CaGe2 in P-3m1
functional: DFT-PBEsol
K0: 54 GPa

ordered CaBr0.5I1.5 in P3m1
functional: PBE+D3(BJ)
theoretical density: 3.987 g/cc
⟨dNN⟩: 3.051 angstrom
unit-cell edge length a: 4.387 angstrom
unit-cell parameter c: 13.51 angstrom
mean Ca-site bond distance (CN = 6): 3.067 angstrom

tetragonal CaTiO3, uniaxial strain ε = -2% along [110]
functional: rigid-ion Morse (force field)
mean atomic volume: 11 Å³/atom
measured: unstrained CaTiO3 (I4/mcm): volume 11.76 Å³/atom (298 K, diffraction)

CoNiIn2 in P4/mmm
functional: RPBE
mean atomic volume: 16 Å³/atom

CdZnO2 in P-4m2
functional: DFT-PBEsol
mean atomic volume: 14 Å³/atom

Eu2Hg6Zn3 in R-3c
functional: PBE+U
unit-cell edge length a: 9.212 angstrom
unit-cell parameter c: 21.82 angstrom

face-centered cubic Ta
functional: AM05
mean atomic volume: 18 Å³/atom
measured: Ta (P-421m): volume 18.41 Å³/atom (diffraction)

WMoGeSi3 in P4mm
functional: SCAN
electronic DOS g(EF): 0.075 states/eV per atom

HfZr3O8 in Pmm2, +0.5% biaxial strain in the (010) plane
functional: DFT-PBE
mean atomic volume: 12 Å³/atom

TaPtNi2Si4 in Pm
functional: PET-OMat-S (machine-learned potential)
remark: without LO-TO splitting
highest optical phonon frequency at Γ: 412 cm^-1

wolframite InTaO4 in P2/c
functional: DFT-PBEsol
ΔEf: -2.4 eV per atom

TiWN2 in P-6m2, under biaxial strain of +2% in the (0001) plane
functional: DFT-PBEsol
strain perpendicular to the (0001) plane: -1.293 %

ordered W0.25Mo0.75S2 in Imm2, applied [100]–[001] shear of +5.4%
functional: GFN1-xTB (tight binding)
remark: doubtful: it relaxed to a cell whose proportions differ from the given one's by over 8%
conduction-band effective mass: 0.84 m0

Bi3As in Cm
functional: PET-OMat-S (machine-learned potential)
K0: 38 GPa

Ni4SeTe3 in P-6m2
functional: DFT-PBE
mean atomic volume: 18 Å³/atom

Ta2O5 in Cmmm, +2% uniaxial strain along [010], other dimensions held
functional: DFT-PBEsol
remark: without LO-TO splitting
highest optical phonon frequency at Γ: 791 cm^-1

BCT-ZnO, uniaxial strain ε = +1% along [001]
functional: DFT-PBE
remark: without LO-TO splitting
highest optical phonon frequency at Γ: 546 cm^-1
measured: ZnO (P63mc): highest zone-centre phonon 552 cm⁻¹ (the silent B1 mode, at 10 K, by inelastic neutron scattering, on a single crystal)

high-temperature clinoenstatite (MgSiO3) in C2/c
functional: r2SCAN+rVV10
calculated direct band gap: 5.569 eV
measured: MgSiO3 (enstatite, Pbca): band gap 8.8 eV (300 K, normal-incidence specular reflectance)

AgPbCrF6 in P-31c
functional: PBE+U
net magnetic moment μ: 0.3 μB/atom

GeSi7 in Pm
functional: hybrid DFT (HSE06)
calculated direct band gap: 0.985 eV

SrTiO3 in P4mm, at 15 GPa
functional: r2SCANh
calculated band gap Eg: 3.2 eV
measured: SrTiO3 (Pm-3m) at ambient pressure: band gap 3.2 eV (bulk)

HfSi2O6 in C222, at 3 GPa
functional: GLLB-SC
calculated direct band gap: 9.481 eV

Ca2ScNbO6 in P4/mmm, at 1.5 GPa
functional: DFT-PBEsol
calculated band gap Eg: 1.4 eV

Pt3SeS5, two-dimensional structure, strained +2.25% along both in-plane axes
functional: rSCAN
calculated band gap Eg: 1.8 eV

Y2CuO4 in I4/mmm
functional: rSCAN
electronic density of states near the Fermi level (within about 0.2 eV): 0.095 states/eV per atom

MgSc2SnO6 in Imm2
functional: rigid-ion Morse (force field)
mean atomic volume: 12 Å³/atom

MgNiO2 in Fd-3m, same cell size and shape as FeNiO2
functional: DFT-PBE
net magnetic moment μ: 0.5 μB/atom

CuPt-ordered InAlP2 in R3m
functional: DFT-PBEsol
C33: 144.1 GPa
C44: 33.28 GPa
isotropic Poisson ratio (VRH): 0.285
Vickers hardness predicted by an empirical model: 5.733 GPa
aggregate compressional wave velocity VP: 5.837 km s⁻¹
isotropic aggregate VS: 3.200 km s⁻¹

HfMoV2O8 in P2
functional: DFT-PBEsol
electronic density of states near the Fermi level (within about 0.4 eV): 0.585 states/eV per atom
spin polarization P close to the Fermi level: 80.14 %
max. atomic spin moment ms: 1.367 Bohr magnetons

Fe2CoPt2Cu3 in Pmm2
functional: DFT-PBEsol
ΔEf: 0.0 eV per atom

La2TaSbO8 in Cm, +1% biaxial strain in the (010) plane
functional: DFT-PBEsol
mean atomic volume: 14 Å³/atom

Heusler MnNi2Sn in Fm-3m
functional: DFT-PBE
net magnetic moment μ: 1.0 μB/atom
measured: saturation moment per atom 1.01 μB (Heusler, 10 K)